When unstrained Mg2Si (Fm-3m) is measured, the volume is 21.34 Å³/atom (diffraction). WC gives Mg2Si (Fm-3m) (-1% uniaxial strain along [111]) a mean atomic volume of 21.1 Å³/atom.
LDA predicts that trigonal GeAs4STe6 (P-3m1, #164) has a min. optical phonon freq. at Γ (imag. as negative) of 18.29 cm⁻¹.
HISS gives Ge3Si2C (P3m1) (+1% biaxial strain in the (10-10) plane) a strain energy per atom of 2.754 meV per atom and an avg. in-plane stress (+ = tension) of 2.439 GPa.
HSE06 predicts that Ba2SrMgO (P4/mmm) has an average DOS within approximately ±0.4 eV of the Fermi level of 0.659 states/eV per atom and a max. Γ phonon freq. (computed cell) of 209.5 cm⁻¹.
Experiment gives unstrained WSi2 (CrSi2 type (C40), P6222) a density of 10.12 g/cm³ (X-ray density). Experiment gives unstrained WSi2 (CrSi2 type, hexagonal, P6222) a = 4.614, c = 6.414 Å (300 K). r²SCAN gives hexagonal WSi2 (P6222, #180) (+1% biaxial strain in the (10-10) plane) a unit cell dimension c of 6.675 Å, a theoretical density of 9.810 g/cm3, a mean nearest-neighbour (NN) spacing of 2.582 Å, a minimum distance from W to its nearest neighbors of 2.591 Å, a longest center-to-vertex distance in the W coordination polyhedron of 2.685 Å and a strain component in the direction normal to (10-10) of -0.471 %.
optB88-vdW gives monoclinic Sn2ZrTiS4Se4 (C2/m, #12) an average DOS within approximately ±0.4 eV of the Fermi level of 0.316 states/eV per atom.
r²SCAN gives tetragonal NaLiCuPS4 (I-4, #82) (-1.6% biaxial strain in the (001) plane) (remark: without LO-TO splitting) a highest optical phonon frequency at Γ of 523 cm⁻¹.
PET-OMAD-S (machine-learned potential) predicts that tetragonal HfIrCuSn (I-4m2, #119) (remark: without LO-TO splitting) has a highest optical phonon frequency at Γ of 162 cm⁻¹.
GAM gives CPb3 (P3m1) a mean atomic volume of 29.7 Å³/atom.
r²SCAN predicts that orthorhombic Ga3AlPAs3 (Pmm2, #25) (+1.5% biaxial strain in the (001) plane) has an εs of 12.4.
PBEsol gives MnPt7 (Fm-3m) (remark: not the ground state) a bulk modulus B of 265 GPa.
SevenNet-l3i5+D3(BJ) (machine-learned potential) gives BiGaSb2S6 (R3m) a min. optical phonon freq. at Γ (imag. as negative) of -38.74 cm⁻¹.
MACE-MPA-0 (machine-learned potential) gives orthorhombic Ti3Zn2Cd (Cmmm, #65) (on the lattice of Ti3Zn2Ga) a min. optical phonon freq. at Γ (imag. as negative) of 127.6 cm⁻¹.
r²SCAN predicts that monoclinic MgLi2SiSSe3 (Cm, #8) has a min. optical phonon freq. at Γ (imag. as negative) of 83.50 cm⁻¹, a mean electronic dielectric constant ε∞ of 4.394 and a n∞ (orientational average) of 2.096.
PET-OMat-S (machine-learned potential) predicts that cubic ZnAu2Sn (Fm-3m, #225) has an E_f of -0.05 eV per atom.
MACE-MPA-0 (machine-learned potential) gives monoclinic Ge2BiAsTe5 (Cm, #8) a min. optical phonon freq. at Γ (imag. as negative) of -97.11 cm⁻¹.
B3LYP gives rhombohedral RbFeF6 (R-3m, #166) a calculated electronic band gap of 4.01 eV.
LDA gives Ti2RhPtIn2 (P-6m2) an average DOS within approximately ±0.2 eV of the Fermi level of 0.497 states/eV per atom.
MACE-MPA-0 (machine-learned potential) predicts that monoclinic BiGaS3 (P21/m, #11) has an E_f of -0.51 eV per atom.
HSEsol+SOC gives AlGeSi6 (R3) a calculated electronic band gap of 0.00 eV.
As measured, unstrained AgGaSe2 (I-42d) has a volume of 24.26 Å³/atom (diffraction). LAK predicts that tetragonal AgGaSe2 (P-4m2, #115) (+2.4% uniaxial strain along [110]) has a mean atomic volume of 26.4 Å³/atom.
PBEsol predicts that rhombohedral Ge8SSe3Te4 (R-3m, #166) has an elastic stiffness c44 of 63.32 GPa, a ν_VRH of 0.221, an aggregate compressional wave velocity VP of 4.373 km/s, a polycrystalline shear wave velocity of 2.616 km/s and a θD^el of 301.7 K.
PBEsol gives Ca5B3O9F (Cm) (+0.75% uniaxial strain along [010]) a min. optical phonon freq. at Γ (imag. as negative) of 39.63 cm⁻¹, a mean electronic dielectric constant ε∞ of 2.985 and a n∞ (orientational average) of 1.728.
HISS gives rhombohedral Sn5SSe3Te (R3m, #160) a mean atomic volume of 28.4 Å³/atom.
r²SCAN gives Sr4GeTeI2 (P2/m) (+3% uniaxial strain along [100]) a unit cell dimension a of 8.553 Å, a b-axis length of 4.716 Å, a unit cell dimension c of 8.345 Å, a theoretical density of 4.226 g/cm3, a mean nearest-neighbour (NN) spacing of 3.233 Å and a minimum distance from I to its nearest neighbors of 3.505 Å.
PET-OMat-S (machine-learned potential) gives tetragonal Mg2Cd3Te5 (I-4m2, #119) (+0.8% uniaxial strain along [100]) a strain energy per atom of 0.275 meV per atom and an applied uniaxial stress (σ > 0 for tension) of 0.301 GPa.
WC gives hexagonal Lu4SnC2As (P-6m2, #187) an average DOS within approximately ±0.2 eV of the Fermi level of 0.235 states/eV per atom.
HSE06 gives monoclinic MgNa2SnSSe3 (Cm, #8) an E_f of -1.00 eV per atom.
r²SCAN gives cubic LaCu4In (F-43m, #216) (+1% biaxial strain in the (001) plane) (remark: without LO-TO splitting) a highest optical phonon frequency at Γ of 210 cm⁻¹.
PBEsol predicts that monoclinic Ga4PN3 (Cm, #8) has an aggregate compressional wave velocity VP of 6.697 km/s, a polycrystalline shear wave velocity of 3.773 km/s and a θD^el of 527.0 K.
r²SCAN gives orthorhombic NbW2C (Cmcm, #63) (remark: without LO-TO splitting) a highest optical phonon frequency at Γ of 523 cm⁻¹.
GW (G₀W₀@r2SCAN) gives tetragonal RbCsTe (P4/nmm, #129) a calculated electronic band gap of 3.11 eV.